{"compound": "W2SeSO8", "space_group": "Cm, #8", "method": "BLYP", "density of states within about 0.4 eV of the Fermi energy [states/eV per atom]": 0.223}
{"compound": "AuMnO2", "space_group": "C2/m", "method": "SCAN", "remark": "not the ground state", "largest single-site spin moment (m_max) [μB]": 3.735}
{"compound": "α-quartz SiO2", "space_group": "P3221", "method": "r2SCAN", "remark": "without LO-TO splitting", "highest Γ-point phonon frequency [1/cm]": 1162, "experiment": "highest zone-centre phonon = 1157 cm⁻¹ (1.5 K, infrared reflectivity fit)"}
{"compound": "RhFrF6", "space_group": "R-3, #148", "method": "BEEF-vdW", "V/N [Å^3/atom]": 20}
{"compound": "GaAgSTe", "space_group": "I212121, #24", "method": "r2SCAN+D3(BJ)-ATM", "V/N [Å^3/atom]": 25}
{"compound": "sodium tantalum oxide", "space_group": "R3c, #161", "method": "PET-OMat-S (machine-learned potential)", "V/N [Å^3/atom]": 12, "experiment": "NaTaO3 (Pnma): volume = 11.74 Å³/atom (diffraction)"}
{"compound": "AlRu2Sc3", "space_group": "P4/mmm, #123", "method": "r2SCAN", "E_form [eV per atom]": -0.6}
{"compound": "NiSi2", "space_group": "Fm-3m", "system": "+1% uniaxial strain along [110]", "method": "PBEsol", "electrical resistivity at 300 K [μΩ-cm]": 11, "experiment": "unstrained NiSi2 (Fm-3m): resistivity = 50 μΩ cm (approximate value, silicide formed at 750 C)"}
{"compound": "Na2Li2ZrO4", "space_group": "C2/m", "method": "r2SCAN", "static dielectric constant ε_0": 11}
{"compound": "WTiS2Te2", "space_group": "P3m1, #156", "method": "rev-vdW-DF2", "E_form [eV per atom]": -0.7}
{"compound": "CuTiY", "space_group": "P4/nmm, #129", "system": "in the unit cell of YScCu", "method": "r2SCAN", "magnetic moment per atom [μB/atom]": 0.1}
{"compound": "phi-In2Ag", "space_group": "I4/mcm, #140", "system": "(110) biaxial strain, ε = -1.5%", "method": "TM", "V/N [Å^3/atom]": 21, "experiment": "unstrained In2Ag (I4/mcm): volume = 22.17 Å³/atom (diffraction)"}
{"compound": "SrCa3Se8", "space_group": "P2", "method": "PET-OMat-S (machine-learned potential)", "Hill shear modulus [GPa]": 14.97, "isotropic Young's modulus in the Voigt–Reuss–Hill (VRH) scheme [GPa]": 39.24, "highest zone-center phonon frequency of the computed cell [1/cm]": 234.8, "formation energy referenced to the C2/c phases of SrSe2 and CaSe2 [meV atom⁻¹]": 3.935, "Poisson's ratio (Voigt–Reuss–Hill average)": 0.311, "polycrystalline longitudinal sound velocity [km s⁻¹]": 3.588}
{"compound": "alpha-titanium", "system": "uniaxial [11-20] strain of -1%", "method": "r2SCAN+rVV10", "V/N [Å^3/atom]": 17, "experiment": "unstrained Ti (P63/mmc): volume = 17.66 Å³/atom (diffraction)"}
{"compound": "barium monoxide", "space_group": "P42/mnm, #136", "method": "r2SCAN+SOC", "V/N [Å^3/atom]": 27}
{"compound": "gadolinium vanadate", "space_group": "P4/nbm, #125", "system": "uniaxial [110] strain of -1%", "method": "PBEsol+U", "magnetic moment per atom [μB/atom]": 1.2}
{"compound": "GaAl3Cd4As4O4", "space_group": "P1, #1", "method": "HSE06", "V/N [Å^3/atom]": 19}
{"compound": "GaPt2Ti3", "space_group": "P4/mmm, #123", "method": "PBEsol", "lowest Γ-point phonon frequency excluding acoustic modes (imaginary reported as negative) [1/cm]": 68.86}
{"compound": "Zr2VSe2S4", "space_group": "C2/m, #12", "method": "r2SCAN+D3(BJ)", "remark": "doubtful: the cell and its end members may not have kept one structure", "formation energy referenced to the P-31m phases of VZr2S6 and VZr2Se6 [meV atom⁻¹]": -0.199}
{"compound": "La4O", "space_group": "Pm-3m, #221", "method": "HSE06", "incompressibility [GPa]": 46}
{"compound": "barium disilicide", "space_group": "P4332, #212", "system": "+2.4% (001) biaxial strain, out-of-plane dimension fixed", "method": "r2SCAN+D4", "theoretical direct band gap [eV]": 0.190, "experiment": "BaSi2 (Pnma): smallest direct gap = 1.39 eV (film, 500 nm, 295 K, direct absorption edge from photocurrent spectrum)"}
{"compound": "AuAlBa2", "space_group": "P3m1, #156", "method": "rSCAN", "density of states within about 0.2 eV of the Fermi energy [states/eV per atom]": 1.094, "mean Fermi speed [10⁵ m/s]": 2.613}
{"compound": "Mg2Cd3S4Te", "space_group": "R3m", "method": "PBEsol", "E_form [eV per atom]": -0.8}
{"compound": "InIr5", "space_group": "P-62m, #189", "method": "LDA", "V/N [Å^3/atom]": 15}